revPBE gives a freestanding sheet of Hf2Ti2S4TeSe3 (+0.75% uniaxial strain along a shortest lattice vector) (remark: doubtful) an ionization potential of 5.35 eV. r²SCAN predicts that In3MnF6 [P4/mnc] has a largest single-site spin moment (m_max) of 4.520 Bohr magnetons. GGA-PBEsol gives ordered Ta0.5Nb0.5C [P4/mmm] a DOS within ~0.2 eV of EF of 0.332 states/eV per atom, a Fermi-surface average of vF of 8.660 10⁵ m/s, a Hill shear modulus of 209.2 GPa, a VRH Young's modulus of 519.0 GPa, an elastic constant C11 of 593.7 GPa and an elastic constant C12 of 253.0 GPa. PET-MAD-S 1.6 (machine-learned potential) gives Li2SrGeS4 [I-42m] (-0.8% biaxial strain in the (001) plane) a total energy per atom referenced to zero strain of 0.690 meV per atom and a mean biaxial stress (tension positive) of -0.661 GPa. GGA-PBE predicts that Li2Ag2Sn2Sb3As [Fmm2] (-1.6% biaxial strain in the (100) plane) (remark: doubtful) has a DOS within ~0.2 eV of EF of 0.161 states/eV per atom. rSCAN gives ZrTiNbN3 [Imm2] (remark: doubtful: it includes the strain energy of another functional's geometry) an enthalpy of formation of -1.65 eV/atom. WC gives a freestanding sheet of Hf2TiSnS8 (+3.2% biaxial strain in its plane) a calculated band gap Eg of 0.72 eV. GGA-PBE predicts that Tm4Fe3Al16 [P4/mmm] has a mean atomic volume of 17.4 Å3/atom. As measured, MgCu2SnS4 (I-4) has a band gap of 1.55 eV (film, optical absorption). PBE+D3(BJ) gives MgCu2SnS4 [I-4] (+1.5% uniaxial strain along [001]) a calculated smallest direct gap of 0.536 eV. PBE+D3(BJ) gives ordered WS0.5Se1.5 [P-3m1] (P-3m1 order with 20% unlike pairs) a unit cell dimension a of 3.247 Å, a lattice constant c of 25.26 Å, a ρ of 9.165 g/cm^3 and an avg. NN distance rNN of 2.495 Å. Experimentally, WSe2 (P63/mmc) has a smallest direct gap of 1.73 eV (2H). GW (G₀W₀@LDA) predicts that 2H-tungsten diselenide has a calculated smallest direct gap of 1.956 eV. GGA-PBEsol predicts that CoFe7B4 [Cmm2] has a mean atomic volume of 8.6 Å3/atom. rev-vdW-DF2 predicts that WMoSe2Te2 [P3m1] (-2% biaxial strain in the (0001) plane) has a mean atomic volume of 22.2 Å3/atom. GGA-PBEsol predicts that CuCrOS [Pm] (+1.2% shear strain between [010] and [100]) (remark: doubtful: the cell may not be fully relaxed) has a min. S–1NN distance of 2.277 Å and a maximum first-shell S–neighbour separation r_max of 2.676 Å. GGA-PBEsol predicts that Ti4CP [I-4m2] has a mean atomic volume of 15.3 Å3/atom. GGA-PBEsol predicts that NiAs-type manganese(II) selenide [P63/mmc] (+2% biaxial strain in the (0001) plane) has a magnetic moment of 0.00 Bohr magnetons per atom. GGA-PBEsol gives AgBeSb [P63mc] a mean atomic volume of 19.2 Å3/atom. GGA-PBEsol predicts that CuFePt2F12 [P-1] (remark: doubtful) has a min. Cu–1NN distance of 2.017 Å and a maximum first-shell Cu–neighbour separation r_max of 2.035 Å. CHGNet 0.3.0+D3(BJ) (machine-learned potential) gives ordered Ta0.25Nb0.75N [Pmm2] (+1.5% uniaxial strain along [010]) a mean atomic volume of 10.9 Å3/atom. GGA-PBE predicts that ordered Sn0.25Si0.75C [P3m1] (+2.25% biaxial strain in the (0001) plane, other dimensions held) has a lowest Γ-point phonon frequency excluding acoustic modes (imaginary reported as negative) of 115.4 1/cm and a direction-averaged optical dielectric constant of 7.961. GFN1-xTB (tight binding) predicts that In4GaAlN6 [P3m1] has an elastic constant C44 of 26.30 GPa. In experiments on unstrained MnNb2O6 (columbite, Pbcn), the density is 5.27 g/cm³ (X-ray density). GGA-PBEsol gives manganese niobate (MnNb2O6) [P42/mnm] (+1.6% uniaxial strain along [110]) a unit cell dimension a of 4.778 Å, a lattice constant c of 9.153 Å, a ρ of 5.352 g/cm^3, an avg. NN distance rNN of 2.002 Å, a min. O–1NN distance of 1.984 Å and a maximum first-shell O–neighbour separation r_max of 2.143 Å. GGA-PBEsol predicts that ordered Sn0.2Ge0.8Se [Cm] (-3% biaxial strain in the (001) plane) has a unit cell dimension a of 6.680 Å, a b-axis lattice constant of 19.33 Å, a lattice constant c of 4.095 Å, a ρ of 5.990 g/cm^3, an avg. NN distance rNN of 2.642 Å and a min. Se–1NN distance of 2.624 Å. As measured, HfN (Fm-3m) has a volume of 11.53 Å³/atom (diffraction). PET-MAD-S 1.6 (machine-learned potential) gives hafnium mononitride (HfN) [P63/mmc] a mean atomic volume of 11.5 Å3/atom. In the lab, unstrained FePb2TaO6 (alloy, R3m) shows an ordered moment of 3.08 μB (for Fe, 10 K, neutron powder diffraction). revPBE predicts that FePb2TaO6 [Fm-3m] (-3% uniaxial strain along [001]) (remark: not the ground state) has a largest single-site spin moment (m_max) of 4.000 Bohr magnetons. GGA-PBE predicts that TiMoN2 [P-3m1] (+0.5% biaxial strain in the (0001) plane) has a mean atomic volume of 10.0 Å3/atom. GGA-PBE gives MgZnGe2O6 [R3] (on the lattice of MgZnSn2O6) a calculated band gap Eg of 1.99 eV. GGA-PBE gives Al3As2Sb [P3m1] (+4.5% shear strain between [11-20] and [1-100]) a hole conductivity effective mass (directional harmonic mean) of 0.216 m0, a total energy per atom referenced to zero strain of 6.344 meV per atom and a shear stress of 1.750 GPa. revPBE gives TiMo [Cmmm] (+0.5% biaxial strain in the (001) plane) a DOS within ~0.2 eV of EF of 1.197 states/eV per atom and a Fermi-surface average of vF of 4.409 10⁵ m/s. In the lab, NiTi2 (Fd-3m) shows a formation enthalpy of -83.68 kJ/mol, or -0.2891 eV/atom (298 K). GGA-PBEsol gives NiTi2 [Fm-3m] an enthalpy of formation of 0.06 eV/atom. Experimentally, Ni3S4 (Fd-3m) has a volume of 16.05 Å³/atom (diffraction). r²SCAN predicts that Ni3S4 [Fd-3m] has a mean atomic volume of 14.8 Å3/atom. PET-OMAD-S (machine-learned potential) predicts that Li4Na2HgPb [P4/mmm] (+1.6% biaxial strain in the (001) plane) has a total energy per atom referenced to zero strain of 1.044 meV per atom and a mean biaxial stress (tension positive) of 0.518 GPa.